Zn2SnAs3 (space group Cc) / DFT-PBEsol / density of states within about 0.4 eV of the Fermi level 0.382 states/eV per atom
delafossite AgAlO2 (space group R-3m), +1.5% uniaxial strain along [11-20] / DFT-HSE06 / theoretical band gap 2.87 eV [expt.: unstrained AgAlO2 (R-3m): optical gap = 3.6 eV (powder, diffuse reflectance)]
Pd2CuIn (space group P4/mmm), -2% biaxial strain in the (110) plane / DFT-r2SCAN / theoretical band gap 0.00 eV
Gd2CuO4 (space group I4/mmm) / DFT-r2SCAN / net magnetic moment 2.01 μB per atom
Nb3Zr2W3 (space group Immm), +1.2% shear strain between [100] and [001] / DFT-HSE06 / density of states within about 0.2 eV of the Fermi level 0.773 states/eV per atom / energy relative to the unstrained cell 0.543 meV/atom / shear stress 0.788 GPa
Y4Hf3Zr3O18 (space group Cm) / DFT-PBEsol / volume 13.9 Å³ per atom
BaHgGe (space group P6_3/mmc) / DFT-PBEsol / volume 29.3 Å³ per atom
Nb6AlPb (space group Pm-3) / DFT-PBEsol / density of states within about 0.2 eV of the Fermi level 1.390 states/eV per atom
RaSr2RhO5 (space group Immm) / OFR2 (remark: doubtful: it includes the strain energy of another functional's geometry) / formation energy -2.25 eV per atom
AgCd2AlSe4 (space group P1), P1 order with 54% unlike pairs / HSEsol (remark: doubtful: it includes the strain energy of another functional's geometry) / energy relative to the Cm order 13.97 meV/atom
Zr2Ga3 (space group Cmcm) / r2SCAN+rVV10 / theoretical band gap 0.00 eV
Co2NiGa3 (space group P4/mmm), -0.5% biaxial strain in the (001) plane / DFT-r2SCAN / volume 11.6 Å³ per atom
Sc3RhGaAl2SnGe (space group Imm2) / PET-MAD-S 1.6 (machine-learned potential) / bulk modulus 92 GPa
WMoSSe3 (space group Pm), -0.8% uniaxial strain along [010] / rev-vdW-DF2 / volume 19.8 Å³ per atom
SnCN2 (space group R-3m) / DFT-PBEsol / formation energy 0.19 eV per atom
PtPd2Al (space group Fmmm), +2% uniaxial strain along [100], other dimensions held / DFT-r2SCAN / mean distance to the nearest neighbour 2.574 Å / shortest distance from Pd to its first shell of neighbours 2.530 Å / longest distance from Pd to its first shell of neighbours 3.075 Å